{"compound": "CsSbO2", "space_group": "C2/c", "system": "(001) surface, 7.1 Å film", "method": "HSE06@PBE", "ionization potential (IP) [eV]": 5.15}
{"compound": "Ga2AlAsSb2", "space_group": "Imm2", "system": "(010) surface, 6.4 Å film", "method": "PBE", "ionization potential (IP) [eV]": 4.73}
{"compound": "C", "space_group": "I41/amd", "system": "neutral monovacancy, referenced to the elemental phases, 32 atoms per supercell, biaxial ε∥ = -1% in (001)", "method": "PBEsol", "defect formation energy [eV]": 6.62, "experiment": "C (graphite, P63/mmc): vacancy formation energy 7 eV"}
{"compound": "cadmium beryllium selenide (CdBe4Se5)", "space_group": "I-4m2", "system": "(100) face, 7.4 Å slab", "method": "PBEsol", "conduction band minimum below the vacuum level [eV]": 3.62}
{"compound": "EuLaP2O8", "space_group": "I-4m2", "method": "PBEsol", "total magnetic moment per atom [Bohr magnetons per atom]": 0.50}
{"compound": "BiPTa2O4S4", "space_group": "Cm", "method": "rev-vdW-DF2", "calculated lowest direct band-gap energy E_dir [eV]": 2.234}
{"compound": "face-centered cubic Co(001) slab", "system": "8.8 Å slab", "method": "revPBE", "workfunction [eV]": 4.03, "experiment": "Co (fcc, Fm-3m): work function 5 eV"}
{"compound": "WNbSe3Te", "space_group": "P3m1", "method": "PBE+D3(BJ)", "remark": "doubtful", "DOS within ~0.4 eV of EF [states/eV per atom]": 0.481}
{"compound": "SnSiGe2", "space_group": "P3m1", "method": "PET-MAD-S 1.6 (machine-learned potential)", "atomic volume [Å3/atom]": 25.3}
{"compound": "Ga4AsPSb2", "space_group": "Pm", "method": "r2SCAN", "unit cell dimension a [Å]": 6.793, "b [Å]": 4.116, "length of lattice vector c [Å]": 7.137}
{"compound": "In2GaScAl2N6", "space_group": "Cm", "method": "PET-OMAD-S (machine-learned potential)", "enthalpy of formation [eV per atom]": -0.86}
{"compound": "intermetallic CoAgCu(110) slab", "space_group": "I4mm", "system": "3.7 Å slab", "method": "MACE-MPA-0 (machine-learned potential)", "surface formation energy [J/m^2]": 1.16}
{"compound": "indium nitride (InN)", "space_group": "F-43m", "system": "(110) face, 14.1 Å slab", "method": "PBE", "conduction band minimum below the vacuum level [eV]": 4.65, "experiment": "InN (P63mc): electron affinity 5.8 eV"}
{"compound": "aluminum antimonide (AlSb)", "system": "thin film exposing the (100) face, thickness of about 14 Å, with substitution of the outermost Sb by As", "method": "LDA", "remark": "doubtful", "DOS within ~0.2 eV of EF [states/eV per atom]": 0.412}
{"compound": "paraelectric CsH2PO4", "method": "r2SCAN+D4", "atomic volume [Å3/atom]": 14.2, "experiment": "volume 14.67 Å³/atom (diffraction)"}
{"compound": "Al2Na2SiGe", "space_group": "P4mm", "system": "neutral sodium-on-germanium antisite defect, 24-atom supercell, referenced to the pure elements", "method": "r2SCAN", "remark": "doubtful: it includes the strain energy of another functional's geometry", "defect formation energy [eV]": 2.36}